Calculated properties

At the r2SCAN+rVV10 level, GeBi<sub>3</sub>SbSe<sub>7</sub> (P3m1) shows a conduction-band effective mass of 0.15 m_0.

According to PBE+D3, Ga<sub>2</sub>AsBi (R3m) has an electronic DOS in a window of about ±0.2 eV centered on the Fermi energy of 0.108 states/eV per atom.

At the DFT (LDA) level, CoAg<sub>2</sub>Cu (Pmm2) (at 9 gigapascals) shows an electronic DOS in a window of about ±0.2 eV centered on the Fermi energy of 0.902 states/eV per atom, a spin polarization near the Fermi level of -68.33 % and a maximum local spin moment of 1.600 Bohr magnetons.

According to PET-OMat-S (machine-learned potential), Ga5As4Sb (Cm) (+3% uniaxial strain along [010]) has an energy difference ΔE with respect to the unstrained lattice of 6.137 meV/atom and a uniaxial tensile stress (negative in compression) of 2.566 GPa.

According to DFT-PBEsol, cubic SrSnO<sub>3</sub> (Pm-3m) has a bulk modulus K of 157 GPa.

According to DFT-r2SCAN, monoclinic ZrSn2GeS4Se4 (C2) has a density ρ of 3.899 g/cc, an average nearest-neighbor distance of 2.378 Å, a lattice parameter along the a axis of 8.486 Å, a b lattice parameter of 10.02 Å, a lattice constant c of 8.470 Å and a conventional unit cell angle β of 91.65 deg.

At the DFT-PBEsol level, In3As2Sb (P3m1) (+1.2% shear strain between [1-100] and [0001]) shows an energy difference ΔE with respect to the unstrained lattice of 0.262 meV/atom and a shear stress σ<sub>s</sub> of 0.233 GPa.

At the DFT-PBE level, Hf4ZrC5 (I4/mmm) (-0.75% biaxial strain in the (001) plane) shows a lattice parameter along the a axis of 3.271 Å, a lattice constant c of 23.36 Å, a density ρ of 11.50 g/cc, an average nearest-neighbor distance of 2.313 Å, a d<sub>min</sub>(Zr–first shell) of 2.313 Å and a first-shell Zr bond distance (max.) of 2.356 Å.

At the DFT-PBEsol level, K<sub>2</sub>Pb<sub>2</sub>PSb (P3m1) (cell parameters taken from K<sub>2</sub>Sn<sub>2</sub>PSb) shows a computed band gap of 0.00 eV.

At the rev-vdW-DF2 level, SbB2N3 (P-6m2) shows a ΔH<sub>f</sub> of 1.27 eV per atom.

According to DFT (LDA), IrPt<sub>2</sub>NiAl<sub>4</sub> (Pmm2) has an electronic DOS in a window of about ±0.2 eV centered on the Fermi energy of 0.331 states/eV per atom.

According to rev-vdW-DF2, h-BN (P63/mmc) (+1.6% uniaxial strain along [1-100]) has a conduction-band effective mass of 0.52 m_0.

At the DFT-PBEsol level, anhydrite II (CaSO<sub>4</sub>) (under uniaxial strain of +0.8% in the [100] direction) shows an atomic volume of 12.7 Å³/atom. Experiment gives unstrained CaSO4 (Cmcm) a volume of 12.63 Å³/atom (diffraction).

According to MACE-MPA-0 (machine-learned potential), InGaNAs (Pmm2) (remark: doubtful: it relaxed to a cell whose proportions differ from the given one's by over 8%) has a bulk modulus K of 75 GPa.

At the rev-vdW-DF2 level, Sc<sub>2</sub>AlB<sub>3</sub>N<sub>6</sub> (P3m1) shows a computed band gap of 0.00 eV.

According to DFT-PBEsol, InCu<sub>3</sub>O<sub>2</sub> (Cmme) has an electronic DOS in a window of about ±0.4 eV centered on the Fermi energy of 0.237 states/eV per atom.

At the DFT-PBEsol level, EuZn<sub>2</sub>PAs (P3m1) shows an atomic volume of 19.8 Å³/atom.

At the HSE06@PBE level, Na4Ag4SeSTe2 (I4mm, #107) (+2.4% biaxial strain in the (001) plane) shows a computed minimum direct band gap of 0.950 eV.

According to SCAN, delta-HAlO<sub>2</sub> (Pmn2<sub>1</sub>) has an atomic volume of 7.0 Å³/atom. In experiments on it, the volume is 7.05 Å³/atom (diffraction).

At the DFT-PBE level, CoWP (Pnma) (+2.4% (001) biaxial strain) shows an atomic volume of 12.6 Å³/atom.

According to DFT-PBEsol, CoAg2Al (P3m1) (+1.5% uniaxial strain along [11-20]) has a lattice parameter along the a axis of 2.797 Å, a lattice constant c of 8.546 Å, a density ρ of 8.557 g/cc, an average nearest-neighbor distance of 2.561 Å, a d<sub>min</sub>(Al–first shell) of 2.402 Å and a first-shell Al bond distance (max.) of 2.407 Å.

At the LAK level, Sr<sub>2</sub>SnTiO<sub>6</sub> (P4/mmm) shows a computed band gap of 3.46 eV.

At the vdW-DF-cx level, L10 CoNi (P4/mmm) shows a computed band gap of 0.00 eV.

At the DFT-HSE06 level, Ru<sub>4</sub>GeSi<sub>3</sub> (R3) shows a computed band gap of 0.70 eV.